Ba3CaTe4 (P2/c), neutral Ba vacancy (site 2 of 3), 32-atom cell | r2SCAN (remark: doubtful: the moment doesn't fit the electron count, so bands are partly filled on this k-mesh) | computed widest gap near the Fermi level 1.958 eV | computed gap between filled and empty levels 0.000 eV
tetragonal GaAl$_2$N$_3$ (P4/nmm, #129), phosphorus-on-nitrogen substitution (P$_{\mathrm{N}}$) (next to 5 Al and 1 Ga), 1-in-24 replacement | GW (G₀W₀@r2SCAN) | computed widest gap near the Fermi level 2.704 eV | computed gap between filled and empty levels 2.704 eV; vs experiment: GaAl2N3 (alloy, P63mc): band gap = 4.87 eV (film, optical transmittance and reflectance)
orthorhombic ordered GaP$_{0.5}$As$_{0.5}$ (Pmc2$_1$, #26), aluminum-on-gallium substitution (Al$_{\mathrm{Ga}}$) (site 4 of 4), with 12.5% aluminum | r2SCAN | computed widest gap near the Fermi level 1.575 eV | computed gap between filled and empty levels 1.575 eV; vs experiment: undoped GaP0.5As0.5 (alloy, F-43m): band gap = 2.0 eV (300 K)
B-type scandium sesquioxide | DD-RSH-CAM | computed widest gap near the Fermi level 6.651 eV | computed gap between filled and empty levels 6.651 eV; vs experiment: Sc2O3 (Ia-3): band gap = 5.9 eV (single crystal)